First-principles data

We ran PBE on germanium selenide in Ibam (at 2 GPa) and found that its volume is 23 Å³ per atom. As measured, GeSe (Pnma) at ambient pressure has a volume of 22.91 Å³/atom (diffraction).
We ran PBEsol on Hf1 Mo2 N6 W3 in P3̄m1 (-2% (0001) biaxial strain) and found that its strain normal to the (0001) plane is 1.216 %.